Simulation summary

Within GGA-PBEsol, nitrogen replacing oxygen (NO) in cubic Ba₂TiPbO₆ (space group Fm-3m) (4.17% N) is found to have a lattice constant a of 8.271 Å, a mean distance from the doped site to its 2 nearest neighbours of 2.071 Å and a change in volume per atom of 0.537 %.
Within GGA-PBE, the neutral lithium vacancy (VLi) (site 1 of 2) in rhombohedral Li₂TaNbO₆ (space group R3) (40-atom cell) is found to have a mean outward shift of the defect site's first shell of neighbours of 0.106 Å and a largest shift of a host atom of 0.133 Å.
Within GGA-PBE, SnCdTe2 (space group R-3m) is found to have an energy of formation of -0.28 eV/atom.
Within GGA-PBEsol, an inverse Heusler Fe₂NiSi(110) slab (5.9 Å film) is found to have a surface energy of 2.21 J/m2.
an alpha-germanium(II) telluride(11-20) slab (16.9 Å film) was studied in GGA-PBEsol (remark: doubtful: it includes the strain energy of another functional's geometry), where its surface energy equals 0.40 J/m2.
Within PET-OMat-S+D3(BJ) (machine-learned potential), trigonal lithium indium ditelluride (space group P3m1) is found to have an energy of formation of -0.53 eV/atom.
Within GGA-PBE, a (001) film of Cu (about 7 Å thick) is found to have a density of states within about 0.2 eV of the Fermi level of 0.353 states/eV per atom.
Experiment gives NaBr (Fm-3m) a band gap of 7.1 eV. Within GLLB-SC, NaCl-type sodium bromide is found to have a theoretical band gap of 7.89 eV.
Within revTPSS, oxygen replacing nitrogen (ON) (site 3 of 3) in trigonal YSc₅N₆ (space group P-3m1) (16.7% O) is found to have a density of states within about 0.4 eV of the Fermi level of 0.143 states/eV per atom.
In the lab, Zr (P6/mmm) shows a band gap of 0 eV (ω, a metal, no gap). omega-Zr (space group P6/mmm) was studied in LDA, where its theoretical band gap equals 0.00 eV.
Within GGA-PBEsol, cubic ordered GaAs₀.₂₅P₀.₇₅ (space group P-43m) is found to have a density of 4.482 g/cm³, a mean distance to the nearest neighbour of 2.371 Å, a lattice constant a of 5.491 Å, a mean distance from As to its 4 nearest neighbours of 2.420 Å and a mean distance from P to its 4 nearest neighbours of 2.364 Å.
Within revPBE, the (10-10) surface of WAl5 (space group P6322) (8.4 Å film) is found to have a work function of 3.89 eV.